DFT results

formula	symmetry	case	functional	remark	result	experimental value
CoPSe	P213	-	r2SCAN meta-GGA	-	ν_VRH 0.171; polycrystalline P-wave velocity 6.897 km/s; shear sound speed (polycrystalline) 4.346 km/s; θ_D from elastic constants 584.3 K	-
CsTmS2	R-3m	+1% biaxial strain in the (0001) plane	SevenNet-l3i5 (machine-learned potential)	-	volume 29.1 Å³/atom	-
ZrTiC	#160	-	r2SCAN meta-GGA	-	ΔE_f -0.75 eV per atom	-
KVCl₆	#216	[111] axis strained uniaxially by +1%	HSE06 hybrid DFT	doubtful	directionally averaged hole effective mass (harmonic mean) 1.881 m₀	-
PuGaSn	#191	-	DFT (PBEsol)	-	ΔE_f -0.35 eV per atom	-
GdBiSO₂	#8	-	HSE06 hybrid DFT	-	calculated band gap E_g 2.46 eV	-
SnPSe	#52	-3% equibiaxial strain in (001), other strain components zero	r2SCAN+rVV10	-	directionally averaged hole effective mass (harmonic mean) 0.514 m₀; strain energy per atom 15.60 meV/atom; mean in-plane stress (negative in compression) -3.136 GPa	-
Ag6GeSO8	I41/amd	-	r2SCAN meta-GGA	-	unit-cell parameter a 6.975 angstrom; length of lattice vector c 18.30 angstrom; theoretical density 6.564 g cm⁻³; average nearest-neighbour interatomic distance 1.861 angstrom	a = 7.149, c = 18.063 Å (diffraction)
SrFeBi₂O₆	#146	uniaxial strain ∥ [0001]: +3%, transverse dimensions constant	DFT (PBEsol)	-	magnetization M 0.40 μB/atom	-
InBPSb	#156	-	PBE0-1/3	-	volume 21.4 Å³/atom	-
Sc₂PtGa	#123	-	DFT (PBEsol)	doubtful: differences from other cells or methods may come from unequal k-meshes, smearings or other settings	incompressibility 112 GPa	-
C₂H₆Cd	#14	-	r2SCAN+D3(BJ)	doubtful	length of lattice vector c 7.523 angstrom	-
Mg₂Zn₂S₃Se	#166	-	PET-OMat-S (machine-learned potential)	-	ΔE_f -0.93 eV per atom	-
C₈H₃₂B₆CrO₂	#14	at 6 GPa	r2SCAN+rVV10	not the ground state; doubtful: the run may have ended in a false, metastable or unconverged electronic or spin state	calculated band gap E_g 1.73 eV	-
TaRu₄Al₃	#123	-	DFT-LDA	-	calculated band gap E_g 0.00 eV	-
PbZrSe3	Pnma	-	r2SCAN meta-GGA	-	ΔE_f -1.21 eV per atom	-
Zr₃As₄	#220	-	HSE06 hybrid DFT	-	calculated band gap E_g 0.00 eV	-
AmBr₃ (americium tribromide)	#176	-	r2SCAN meta-GGA	-	volume 30.1 Å³/atom	-
NbIr	P2/m	-	DFT (PBEsol)	-	volume 15.6 Å³/atom	NbIr (P4/mmm): volume = 15.65 Å³/atom (diffraction)
K₄CdAsP	#160	-	DFT (PBEsol)	-	electron effective mass m* 0.25 m₀	-
Li₂BaSiSTeSe₂	#8	-	r2SCAN meta-GGA	-	ΔE_f -1.37 eV per atom	-
C₉H₇Bi₃	#2	-	HSE06+D3(BJ)	-	density of states N(E) averaged over approximately E_F ± 0.4 eV 0.122 states/eV per atom	-
wolframite-type nickel molybdate	-	-	HSE06 hybrid DFT	-	min. Mo–1NN distance 1.772 angstrom; maximum distance from Mo to its first-shell neighbors 2.152 angstrom	-
zinc-blende beryllium telluride	-	[110] axis strained uniaxially by -1.2%	WC	-	directionally averaged hole effective mass (harmonic mean) 0.285 m₀	-